DFT results

The (112̄0) face of Ba₂NiZn (space group No. 160) (8.7-Å-thick slab) was studied in HSE, where its calculated electronic band gap equals 0.0 eV. The (1 1 1) face of ThS₂ (thorium disulfide) (space group No. 225) (11.4-Å-thick slab) was studied in GGA-PBEsol, where its calculated electronic band gap equals 2.5 eV. In experiments on bulk Ni3In (P63/mmc), the band gap is 0 eV (a metal, no gap). Within HSE, the (101̄0) face of D019 Ni₃In (9.1-Å-thick slab) is found to have a calculated electronic band gap of 0.0 eV. A free-standing 2D crystal of ZrSnTe₃S was studied in HSE12s, where its calculated electronic band gap equals 0.0 eV. Within HSE, the (1 0 0) face of SrCaNb₂O₆ (space group No. 121) (5.6-Å-thick slab) is found to have a calculated electronic band gap of 0.0 eV. Au4C6Se5S (space group P1) was studied in r²SCAN (remark: doubtful: the gap is so narrow that the bands may be crossed or inverted), where its calculated electronic band gap equals 0.1 eV. A free-standing 2D crystal of Sb₆SeTe₈ (space group No. 12) (N = 2 layers) was studied in HSE06+D3, where its calculated electronic band gap equals 0.7 eV. Within HISS, V3CoNi2 (space group P4/mmm) is found to have a calculated electronic band gap of 0.0 eV. Within GGA-PBEsol, Ba₂AgSbO₆ (space group No. 87) is found to have a calculated electronic band gap of 0.9 eV. Within r²SCAN, the (1 0 0) face of IrRh₂Co₄ (space group No. 12) (8.5-Å-thick slab) is found to have a calculated electronic band gap of 0.0 eV. Nb₄AlSiC₂ (space group No. 187) was studied in HISS, where its calculated electronic band gap equals 0.0 eV. Within r²SCAN, the (1 0 1) face of Hf₄AlP (space group No. 124) (4.1-Å-thick slab) is found to have a calculated electronic band gap of 0.0 eV. Within vdW-DF3-opt2, Ca₃GeN₃ (space group No. 148) is found to have a calculated electronic band gap of 0.5 eV. The (11-20) surface of In2Ga3AsSb4 (space group R3m) (8.8 Å film) was studied in HSEsol, where its calculated electronic band gap equals 1.3 eV. The (110) surface of CoAg3Zn4 (space group P4/mmm) (8.0 Å film) was studied in HSE, where its calculated electronic band gap equals 0.0 eV. BaCa2PSb (space group P4mm) was studied in HSE, where its calculated electronic band gap equals 2.2 eV. Within HSE, Pt3AgAuCu2 (space group P1) is found to have a calculated electronic band gap of 0.0 eV. A free-standing 2D crystal of CaZnAsCl (space group No. 166) (N = 2 layers) was studied in HSEsol, where its calculated electronic band gap equals 1.7 eV. Within vdW-DF3-opt1, a (112̄0)-oriented film of AuBi₂As (approximately 10 Å thick, indexed in the ordered unit cell, with Ag on the outermost Au sites) is found to have a calculated electronic band gap of 0.0 eV. The (1 0 0) face of Mg₂Zn₂Al (space group No. 127) (13.2-Å-thick slab) was studied in HSEsol, where its calculated electronic band gap equals 0.0 eV. AgTaSeS₂ (space group No. 63) was studied in HSE, where its calculated electronic band gap equals 0.7 eV. The (100) surface of B3N2As (space group I-4m2) (7.1 Å film) was studied in HLE16, where its calculated electronic band gap equals 0.0 eV. Ba3SrZn8Al2Sn6 (space group Fmm2) was studied in GGA-PBEsol, where its calculated electronic band gap equals 0.0 eV. The (001) surface of Nb2B3 (space group Cmcm) (4.7 Å film) was studied in optPBE-vdW, where its calculated electronic band gap equals 0.0 eV. Within GGA-PBEsol, the (1 1 0) face of Hf₂TaAu (space group No. 123) (9.5-Å-thick slab) is found to have a calculated electronic band gap of 0.0 eV. RbIrPoO6 (space group P312) was studied in mBEEF, where its calculated electronic band gap equals 0.3 eV. Within GGA-PBEsol, Al₃GaN₂PSb (space group No. 38) is found to have a calculated electronic band gap of 0.0 eV. The (10-11) surface of Rh3Sn4 (space group R-3m) (3.5 Å film) was studied in vdW-DF-C09, where its calculated electronic band gap equals 0.0 eV. BaAsP₂ (space group No. 2) was studied in r²SCAN, where its calculated electronic band gap equals 0.8 eV. Na3Sr3As2Sb (space group P-62m) was studied in HSE, where its calculated electronic band gap equals 1.4 eV. Fe2Ni (space group Cmcm) was studied in GGA-PBEsol, where its calculated electronic band gap equals 0.0 eV. A (0001) film of CaAu3Zn3 (about 10 Å thick (on the ordered crystal's own axes), with La for the outermost Ca) was studied in HSE, where its calculated electronic band gap equals 0.0 eV.